First-principles data

ZnSn3O4 [No. 99], at 6 gigapascals by HSE06@PBE => calculated VBM–CBM gap 0.5 eV
K2HgTiTe4 [No. 121], (001)-plane biaxial strain: -3% by PBEsol => calculated VBM–CBM gap 0.9 eV
Ti2TaNbN4 [No. 10], applied [001]–[010] shear of +3.6% by r²SCAN+rVV10 => calculated VBM–CBM gap 0.0 eV
Ag9InBi2 [No. 187] by optB88-vdW => calculated VBM–CBM gap 0.0 eV
O3-NaRhO2, (0001)-plane biaxial strain: +1.5% by HSE06 => calculated VBM–CBM gap 3.1 eV [expt.: unstrained NaRhO2 (R-3m): band gap = 1.8 eV (298 K, UV-vis diffuse reflectance)]
tetragonal BiOCl [P4/nmm], at 6 GPa by HSE06@PBE (remark: doubtful: the step to a band edge, which was taken from another method's bands, may not hold here) => calculated VBM–CBM gap 3.8 eV [expt.: BiOCl (matlockite, P4/nmm) at ambient pressure: band gap = 3.3 eV (indirect, approximate)]
SiC3 [No. 44], +3% strain along [100], no Poisson relaxation by GFN1-xTB (tight binding) => calculated VBM–CBM gap 1.2 eV
HfNbGe2Si2 [C2], -0.5% uniaxial strain along [010] by PBE => calculated VBM–CBM gap 0.0 eV
LuBiAl2O6 [No. 146], (0001)-plane biaxial strain: -2.4% by PBE => calculated VBM–CBM gap 3.1 eV
LiBiTi2O6 [No. 146], under biaxial strain of +2% in the (0001) plane, other dimensions fixed by HSE06 => calculated VBM–CBM gap 4.1 eV
InAlO3 [P63/mmc], +1.5% biaxial strain in the (0001) plane, other dimensions held by PBEsol => calculated VBM–CBM gap 2.1 eV
CdSnO2 [P4/nmm] by optB88-vdW => calculated VBM–CBM gap 1.0 eV
HfZrO4 [No. 115] by GW (G0W0@PBE) => calculated VBM–CBM gap 5.9 eV
KNaTaNbO6 [No. 47], (100)-plane biaxial strain: -2.4% by PBEsol => calculated VBM–CBM gap 1.9 eV
Ti4N4SO [No. 8] by HSEsol => calculated VBM–CBM gap 2.7 eV
TiSiO4 [No. 65] by GW (G0W0@PBE) => calculated VBM–CBM gap 2.9 eV
alpha-Si3N4, (11-20)-plane biaxial strain: -1.5% by HSE06@PBE => calculated VBM–CBM gap 6.0 eV [expt.: unstrained Si3N4 (P31c): optical gap = 5.6 eV (powder, diffuse reflectance edge)]
Ti6GaSb [No. 187], at 10 gigapascals by r²SCAN => calculated VBM–CBM gap 0.0 eV
GeSi5 [Cm], +2.4% biaxial strain in the (001) plane by PBE0@PBE => calculated VBM–CBM gap 1.6 eV
Mo2SeTe3 [P3m1], +2% uniaxial strain along [0001], other dimensions held by PBE+rVV10L => calculated VBM–CBM gap 0.6 eV
InGaO3 [C2/m] by AM05 => calculated VBM–CBM gap 1.4 eV [expt.: band gap = 3.3 eV (β-Ga2O3 type, approximate)]
Be3CS [P3m1], -3.6% biaxial strain in the (0001) plane by HSE06@PBE => calculated VBM–CBM gap 2.0 eV
AlCl3 [No. 12], -1% [010] uniaxial strain by LDA => calculated VBM–CBM gap 4.9 eV
EuO [Fm-3m], -1% uniaxial strain along [111] by LAK => calculated VBM–CBM gap 0.0 eV [expt.: unstrained EuO (Fm-3m): band gap = 1.12 eV]